Simulation summary

## Na2CuAs (Cmcm, No. 63), +2% [001] uniaxial strain, lateral dimensions fixed
DFT (PBEsol) results
calculated band gap: 0.54 eV

## DyRuAsO (P4/nmm, No. 129), at the lattice parameters of LaRuAsO
DFT (PBEsol) results
mean distance to the nearest neighbour: 2.358 Å
mean distance from the Dy site to its 4 nearest neighbours: 2.284 Å

## C3H12GaN (R3m, No. 160)
rVV10 results
remark: without LO-TO splitting
highest zone-center phonon frequency: 3048 cm⁻¹

## zinc-blende cadmium(II) sulfide, -1% equibiaxial strain in (110)
r2SCAN meta-GGA results
volume: 25.2 Å³ per atom
measured: unstrained CdS (F-43m): volume = 24.81 Å³/atom (diffraction)

## α-cristobalite GeO2 (P41212), +1.5% uniaxial strain along [100]
r2SCAN meta-GGA results
energy relative to the unstrained cell: 0.470 meV/atom
uniaxial stress, positive in tension: 0.680 GPa

## TaW2MoP4 (P3m1, No. 156)
DFT-LDA results
volume: 14.3 Å³ per atom

## B1 scandium(III) nitride, +4.5% [111] uniaxial strain, lateral dimensions fixed
WC results
density of states within about 0.2 eV of the Fermi level: 0.027 states/eV per atom

## vacancy-ordered double perovskite rubidium hexachlorotitanate(IV)
DSH results
calculated band gap: 5.53 eV

## SrCo2P2 (P3221, No. 154), at the lattice parameters of SrIr2P2
PBE0-1/3 results
remark: doubtful
calculated smallest direct gap: 1.649 eV

## La2Co2RhNi (C2/m, No. 12)
PBEsol+SOC results
density of states within about 0.4 eV of the Fermi level: 0.987 states/eV per atom
largest spin moment on one atom: 0.624 μB
largest orbital moment on one atom, in size: 0.053 μB

## ZnNi2In (P4/mmm)
DFT (PBEsol) results
density of states within about 0.2 eV of the Fermi level: 0.565 states/eV per atom
mean Fermi velocity: 4.704 10⁵ m/s
shear modulus (Hill average): 48.84 GPa
Young's modulus (Hill average): 132.3 GPa
Poisson's ratio (Hill average): 0.355
longitudinal speed of sound in a polycrystal: 4.823 km/s

## Cs5H3F2 (C2/m)
r2SCAN meta-GGA results
mean electron effective mass: 0.63 electron masses

## Ta3In (P4/mmm, No. 123)
DFT (PBEsol) results
remark: doubtful
Drude plasma energy (in the basal plane): 4.089 eV

## FeCo2Ga (Fm-3m, No. 225), -0.75% uniaxial deformation along [111]
DFT (PBEsol) results
lowest optical phonon at the zone centre (negative if imaginary): 219.9 cm⁻¹

## KLiS (P63/mmc, No. 194)
HSE06 hybrid DFT results
formation energy: -1.27 eV per atom

## tetragonal iron disilicide, +2% uniaxial deformation along [001]
r2SCAN meta-GGA results
remark: without LO-TO splitting
highest zone-center phonon frequency: 523 cm⁻¹

## WMo2O8 (P-3m1, No. 164)
r2SCAN meta-GGA results
calculated band gap: 0.00 eV

## SrNiTeO6 (P312, No. 149), +1.2% equibiaxial strain in (0001)
r2SCAN meta-GGA results
strain normal to the (0001) plane: -1.109 %

## BAl4AsSb4 (R3m)
HSE06 hybrid DFT results
lowest optical phonon at the zone centre (negative if imaginary): 40.20 cm⁻¹

## Mg2V2IBr7 (Cm, No. 8)
r2SCAN meta-GGA results
remark: not the ground state; doubtful: it includes the strain energy of another functional's geometry
formation energy: -1.57 eV per atom

## LiScO2 (I-42d)
MACE-MPA-0 (machine-learned potential) results
bulk modulus: 68 GPa

## MoN2F4 (P-1, No. 2), -1.6% uniaxial deformation along [100]
rMS-RPBEl results
net magnetic moment: 0.29 μB per atom

## Ca4OS3 (Pmn21, No. 31), shear strain of +3.6% between the [100] and [010] directions
BLYP results
energy relative to the unstrained cell: 0.487 meV/atom
shear stress: 0.168 GPa

## α-PbO2-type SnO2 (Pbcn), +2.4% biaxial strain in the (001) plane, other dimensions held
DFT (PBEsol) results
remark: without LO-TO splitting
highest zone-center phonon frequency: 659 cm⁻¹
measured: unstrained SnO2 (rutile, P42/mnm): highest zone-centre phonon = 782 cm⁻¹ (single crystal, B2g, Raman active)